Computed values

[DFT-PBE] hcp Sr (10-10) (space group P6_3/mmc), thickness t = 10.9 Å: work function = 2.51 eV; vs observed: Sr (Fm-3m): work function 2.76 eV
[DFT-PBE] monoclinic In3AlGaN2Sb3 (space group Cm): shortest distance between two atoms = 1.886 Å
[PBE+D3(BJ)] α-TiBr3, Ti(Br)[0] center, 32-atom simulation cell: mean outward shift of the defect site's first shell of neighbours = -0.131 Å, largest shift of a host atom = 0.375 Å
[DFT-r2SCAN] cubic Ac (110) (space group Fm-3m), thickness t = 9.8 Å (remark: doubtful): density of states within about 0.2 eV of the Fermi level = 1.750 states/eV per atom
[DFT-PBE] tetragonal KAgTe (space group P4/nmm): theoretical smallest direct gap = 0.833 eV
[DFT-PBEsol] Sn3GeTe4 (space group R3m): formation energy = -0.23 eV/atom
[DFT-PBE] In6SbAs4P (space group Cm): theoretical band gap = 0.00 eV
[DFT-PBEsol] trigonal La2YLuO6 (space group P3m1): theoretical smallest direct gap = 4.157 eV
[SevenNet-l3i5+D3(BJ) (machine-learned potential)] cubic Ag8SO3 (space group F-43m): highest zone-centre vibration of the computed cell = 505.2 cm⁻¹
[DFT-PBE] trigonal PbSi5C6 (space group P3m1), Al(Si) center (site 3 of 5), 1 in every 15 substituted (remark: doubtful): net spin moment of the cell = 0.268 μB, largest spin moment on one atom = 0.037 μB
[DFT-PBEsol] trigonal Ti3W3Al2C4 (space group P-3m1), Fe(Al) center, 16.7% Fe doping: density of states within about 0.4 eV of the Fermi level = 0.398 states/eV per atom, spin polarisation near the Fermi level = -6.83 %, net spin moment of the cell = 3.103 μB, largest spin moment on one atom = 2.761 μB
[DFT-PBEsol] hcp Pb (space group P63/mmc): lattice constant a = 3.440 Å, lattice constant c = 5.854 Å, density = 11.47 g/cm³, mean distance to the nearest neighbour = 3.440 Å, shortest distance between two atoms = 3.440 Å; vs observed: a = 3.48, c = 5.59 Å (diffraction); Pb (fc cubic, Fm-3m): density 11.3 g/cm³ (293 K)
[DFT-PBEsol] trigonal CdGeN2 (11-20) (space group P3m1), thickness t = 9.8 Å: ionization energy = 5.02 eV
[DFT-PBEsol] Ta2NbWO8 (space group Pmmm) (remark: doubtful: the cell and its end members may not have kept one structure): energy of mixing from TaNbO4 and TaWO4 in the Pmmm structure = 5.454 meV/atom
[DFT-PBE] hexagonal ZrTiInN (space group P-6m2): density of states within about 0.4 eV of the Fermi level = 0.512 states/eV per atom
[DFT-HSE06] orthorhombic Bi2GeO5 (space group Cmc2_1), Sb(Ge) center, 1 in every 4 substituted (remark: doubtful): theoretical widest gap near the Fermi level = 1.319 eV; vs observed: Bi2GeO5 (orthorhombic, Cmc21): optical gap 3.35 eV (powder, nanostructure, from absorption edge near 370 nm, nanosheet microflowers, UV-vis diffuse reflectance)
[DFT-PBE] ZrSnTe4, neutral Te vacancy (next to 1 Sn and 2 Zr) in a sheet, 36-atom cell: height between the outermost atoms = 4.045 Å, mean outward shift of the defect site's first shell of neighbours = 0.620 Å, largest shift of a host atom = 0.698 Å
[DFT (LDA)] rhombohedral CrIr3Si4 (space group R3): net magnetic moment = 0.08 μB/atom
[r2SCAN+D3(BJ)] ZrTaS2Se2 (space group Pm): volume = 22.2 Å³/atom
[DFT-PBE] α-WO3 (space group P4/nmm), Ta(W) center, 12.5% Ta doping: lattice constant a = 5.407 Å, lattice constant c = 3.953 Å, mean distance from the doped site to its 5 nearest neighbours = 1.951 Å, change in volume per atom = 0.746 %
[DFT-r2SCAN] NaTiO2 (space group R3m): lattice constant a = 2.954 Å, lattice constant c = 16.80 Å
[DFT-PBE] monoclinic InGa5As3Sb3 (space group Cm): formation energy = -0.22 eV/atom
[PET-MAD-S 1.6 (machine-learned potential)] Ga4As3N (space group P-43m), Ge substituting for As, 1 in 12: substitution energy = 1.17 eV
[PBE+D3(BJ)] hexagonal NbMoSe4 (space group P-6m2), Nb(Mo)[0] center, relative to the pure elements, supercell of 24 atoms: formation energy = -0.54 eV
[PBE+D3(BJ)] tetragonal CuSnO2 (space group P4mm), Au(Cu) center, 1 in every 8 substituted (remark: doubtful): lattice constant c = 4.083 Å
[DFT-PBE] orthorhombic In3PAs2 (space group Imm2): density = 5.099 g/cm³, mean distance to the nearest neighbour = 2.617 Å, lattice constant a = 4.321 Å, lattice constant b = 12.96 Å, lattice constant c = 6.106 Å, mean distance from In to its 4 nearest neighbours = 2.646 Å
[DFT-PBE] WMoN2 (space group P3m1), (11-20) surface, 8.7 Å film (remark: doubtful: it includes the strain energy of another functional's geometry): surface energy = 1.29 J/m2
[WC] rock-salt ScN (space group Fm-3m): formation energy = -2.12 eV/atom; vs observed: formation enthalpy -75 kcal/mol (298 K)
[DFT-PBEsol] cubic ordered Al0.25In0.75 (space group Pm-3m) (remark: doubtful: the cell and its end members may not have kept one structure): energy of mixing from Al and In in the Fm-3m structure = 107.6 meV/atom
[DFT-PBE] Sc2InN3 (space group Immm), (001) surface, 4.8 Å film: work function = 3.72 eV
[DFT-PBEsol] rhombohedral MgHfO3 (space group R3c): lattice constant a = 5.250 Å, lattice constant c = 14.14 Å
[HSE06+D3(BJ)] In8SbPAs6 (space group Cm): theoretical band gap = 0.33 eV